First-principles data

With HSE06, we obtain for ordered K<sub>1.5</sub>Na<sub>0.5</sub>PuO<sub>3</sub> (C2/m) a calculated bandgap energy of 2.69 eV.

Calculations on K<sub>2</sub>PuHfS<sub>4</sub> (P2/m) with HSE06 yield a calculated bandgap energy of 0.00 eV.

With HSE06, we obtain for CoCr<sub>2</sub>Te<sub>4</sub> (C2/m) a calculated bandgap energy of 0.00 eV.

With r²SCAN, we obtain for YRuZn<sub>2</sub> (Pnma) a calculated bandgap energy of 0.00 eV.

With HSE06, we obtain for Tl<sub>2</sub>AcPuS<sub>4</sub> (P2/m) a calculated bandgap energy of 2.32 eV.

With HSE06, we obtain for Ca3Fe2Si4O14 (C2/c) a calculated bandgap energy of 3.30 eV.

With HSE06, we obtain for DySb (Fm-3m) (remark: 4f levels left out) a calculated bandgap energy of 0.00 eV.

With HSE06, we obtain for LiTl<sub>2</sub>MnBr<sub>5</sub> (Cmc2<sub>1</sub>) a calculated bandgap energy of 3.32 eV.

With r2SCAN+rVV10, we obtain for TlRuBrCl<sub>6</sub> (P1) a calculated bandgap energy of 0.47 eV.

With GW (G0W0@r2SCAN), we obtain for ordered CdTe<sub>0.25</sub>Se<sub>0.75</sub> (P-43m) a calculated bandgap energy of 1.59 eV.

Calculations on BaCoO2Br (Cmcm) with r2SCAN+U yield a calculated bandgap energy of 2.17 eV.

With r2SCAN+rVV10, we obtain for Cs2CuSb (Cmcm) a calculated bandgap energy of 1.38 eV.

With HSE06, we obtain for K2TlCrI6 (R-3) a calculated bandgap energy of 1.78 eV.

Calculations on CaCd<sub>2</sub>NpO<sub>6</sub> (R3) with HSE06 yield a calculated bandgap energy of 3.81 eV.

Calculations on Na<sub>2</sub>CoCuH<sub>6</sub> (P-3m1) with HSE06 yield a calculated bandgap energy of 1.95 eV.

With r²SCAN, we obtain for Li<sub>7</sub>In<sub>2</sub> (P-3m1) a calculated bandgap energy of 0.00 eV.

With HSE06, we obtain for AcFePoO<sub>6</sub> (P-31c) a calculated bandgap energy of 2.57 eV.

Measurements on Sr2NiWO6 (I4/m) find a band gap of 3.17 eV (powder, diffuse reflectance). With HSE06, we obtain for cubic Sr<sub>2</sub>NiWO<sub>6</sub> (Fm-3m) a calculated bandgap energy of 4.51 eV.

Calculations on K<sub>2</sub>TcBr<sub>5</sub>Cl (I4mm) with HSE06 yield a calculated bandgap energy of 2.61 eV.

Calculations on HeAs<sub>2</sub>O<sub>3</sub> (Fd-3m) with r2SCAN+rVV10 yield a calculated bandgap energy of 4.42 eV.

With r²SCAN, we obtain for Pd<sub>3</sub>PtGe<sub>2</sub> (Ibam) a calculated bandgap energy of 0.00 eV.

With HSE06, we obtain for MgMoTeO<sub>6</sub> (P2<sub>1</sub>2<sub>1</sub>2) a calculated bandgap energy of 4.19 eV.

Calculations on ordered K<sub>1.5</sub>Na<sub>0.5</sub>ZnF<sub>4</sub> (P-3m1) with HSE06 yield a calculated bandgap energy of 7.09 eV.

Calculations on Y<sub>2</sub>Ir<sub>2</sub>In<sub>3</sub> (C2/m) with r²SCAN yield a calculated bandgap energy of 0.00 eV.